compound; space group; expt.; functional; result
Ni₆U₃Si₂; Im3̄m; -; DFT-r2SCAN; formation energy -0.44 eV per atom
BiRbF₆; P6₃/mmc; -; DFT-r2SCAN; formation energy -2.37 eV per atom
CrVMo2O6; R3; -; r²SCAN+U+rVV10; theoretical density 5.97 g/cc
KFe2Se2; I4/mmm; -; DFT-PBEsol; formation energy -0.49 eV per atom
MnCuNaTe₂; P3m1; -; r²SCAN+rVV10; formation energy -0.59 eV per atom
CoNbAs; Pnma; -; DFT-r2SCAN; "theoretical density 9.01 g/cc; energy relative to competing phases 32 meV per atom; E_coh per atom 5.17 eV per atom; density of states at the Fermi level 0.40 per eV per atom"
Ir₅La; P6/mmm; -; DFT-PBE; "theoretical density 16.82 g/cc; energy relative to competing phases 84 meV per atom; E_coh per atom 7.09 eV per atom; density of states at the Fermi level 1.35 per eV per atom"
Rb2CO3; P63/mcm; Rb2CO3 (P21/c): volume = 17.97 Å³/atom (diffraction); DFT-PBE; volume 18.0 Å³/atom
cubic perovskite CaCsCl₃; -; density = 2.9 g/cm³; DFT-r2SCAN; "theoretical density 2.93 g/cc; energy relative to competing phases -22 meV per atom; E_coh per atom 3.95 eV per atom"
CdMn₄Li₂P₄; P4̄m2; -; DFT-r2SCAN; volume 18.1 Å³/atom
Hf₂LaKO₆; I4̄2m; -; DFT-HSE06; computed direct gap E_g^dir 5.64 eV
FeH; Fm-3m; -; DFT-r2SCAN; "theoretical density 6.92 g/cc; energy relative to competing phases 60 meV per atom; E_coh per atom 3.44 eV per atom; density of states at the Fermi level 0.39 per eV per atom"
Be₂LaH₇; Pc; -; DFT-r2SCAN; formation energy -0.32 eV per atom
Bi₂Sr₂O₂Se₃; C2/m; -; DFT-PBE; total magnetic moment per atom 0.00 Bohr magnetons per atom
Os₂BaLi₂O₇; I4/mmm; -; DFT-r2SCAN; "largest site-resolved magnetic moment 1.00 μB; spontaneous magnetization 0.00 T; E(lowest non-FM order) − E(FM) -298 meV per magnetic atom"
CdSrO₂; Pmmm; -; DFT-HSE06; "computed direct gap E_g^dir 2.48 eV; theoretical density 6.45 g/cc; energy relative to competing phases 32 meV per atom"